Within DFT-PBEsol, ilmenite-type magnesium metastannate is found to have a CBM effective mass of 0.29 mₑ.
Within DFT-PBEsol, rock salt magnesia (-3.6% (111) biaxial strain, out-of-plane dimension fixed) is found to have a CBM effective mass of 0.37 mₑ.
Within DFT-r2SCAN, LiGaS2 (space group I-42d) is found to have a CBM effective mass of 0.37 mₑ.
Al₂BP₃ (space group I-4m2, tetragonal) (+1% uniaxial deformation along [100]) was studied in DFT-PBEsol, where its CBM effective mass equals 0.33 mₑ.
cuprite (dicopper oxide) (under biaxial strain of -1.5% in the (001) plane) was studied in rev-vdW-DF2, where its CBM effective mass equals 0.94 mₑ. Measurements on unstrained Cu2O (cuprite, Pn-3m) find an electron mass of 0.99 m_e.
Within GLLB-SC, pyrite FeS2 (space group Pa-3) (at 10 GPa) is found to have a CBM effective mass of 0.40 mₑ.
Lu₂VPO₈ (space group I-4m2, tetragonal) was studied in WC, where its CBM effective mass equals 1.69 mₑ.
rock-salt CaS (space group Fm-3m) (+2.4% uniaxial strain along [001], other dimensions held) was studied in GLLB-SC (remark: doubtful), where its CBM effective mass equals 0.44 mₑ.